Computed values

r²SCAN+rVV10 predicts that the (001) surface of Tl2SeS in Fmmm (remark: may be polar) has a surface energy γ of 0.62 J m-2.
r2SCAN meta-GGA gives the (011) face of MoTiN₂ in Pnma a vacuum work function of 3.12 eV.
r²SCAN+rVV10 predicts that VTe₃ in Cmcm (remark: with most of the surface rearranged) has a Wulff shape elongation of 1.1, a Wulff shape flatness of 1.92, a proportion of the equilibrium particle surface occupied by the dominant facet type of 34 %, a ⟨γ⟩_Wulff of 0.34 J m-2, a formation energy of a 5 nm nanoparticle of -0.175 eV per atom and a sphericity of the equilibrium crystal shape of 0.87.
HSE06 hybrid DFT gives K2ZnS2 in Ibam a calculated smallest valence-to-conduction band separation at the same k-point of 3.91 eV. As measured, K2ZnS2 (Ibam) has a band gap of 3.9 eV (powder, diffuse reflectance).
r²SCAN+rVV10 gives Fe5Si3 in P63/mcm an average formation energy E_f for a vacancy set of 1.32 eV.
DFT (PBEsol) predicts that Pd7Te in Fm-3m has a shear modulus of elasticity of 36 GPa and a Young's modulus E of 102 GPa.
r²SCAN+rVV10 predicts that Hf₂AsTe₂ in R3̄m has a Wulff shape elongation of 1, a Wulff shape flatness of 4.11, a proportion of the equilibrium particle surface occupied by the dominant facet type of 66 %, a ⟨γ⟩_Wulff of 0.386 J m-2, a formation energy of a 5 nm nanoparticle of -0.951 eV per atom and a sphericity of the equilibrium crystal shape of 0.66.
r2SCAN meta-GGA gives Al₄CoLu₂Si₂ in I4/mmm a density of 6.18 g/cc, a ΔE vs. competing phases of -28 meV atom⁻¹, a crystal binding energy relative to isolated atoms of 4.72 eV per atom and a density of states at the Fermi level of 0.21 per eV per atom.